formula, space group, system, functional, remark, result, expt.
RuCo2O4, "Imma, no. 74", +1% uniaxial strain along [010], PBE, -, magnetization M 0.38 μB per atom, -
AgIn2, P6/mmm, -, PBE, -, heat of formation 0.13 eV/atom, -
cubic HfPbO3, -, -, vdW-DF-C09, -, me* 0.27 m_0, -
wurtzite AlSb, -, -, r2SCAN+D3(BJ), -, mean atomic volume 29.1 Å^3/atom, AlSb (F-43m): volume = 28.86 Å³/atom (diffraction)
PbSrTiZrO6, F-43m, -, PBEsol, -, ρ 6.770 g cm⁻³; mean NN distance 2.141 Å; unit-cell parameter a 8.041 Å; mean distance between the lead site and the 12 closest atoms 2.843 Å, -
Zr3HfCN3, "Amm2, no. 38", -, PET-OMat-S (machine-learned potential), without LO-TO splitting, ω_max(Γ) 603 cm⁻¹, -
ordered Ge2.5Si0.5N4, "F-43m, no. 216", -2% biaxial strain in the (001) plane, PBE, -, average in-plane stress (σxx + σyy)/2 (tensile > 0) -8.961 GPa, -
In3YN4, "Cmmm, no. 65", -0.75% biaxial strain in the (100) plane, PBE, -, unit-cell parameter a 6.740 Å; unit-cell parameter b 9.390 Å; c 3.376 Å; ρ 7.609 g cm⁻³; mean NN distance 2.335 Å; shortest N–X distance (X in the first shell) 2.299 Å, -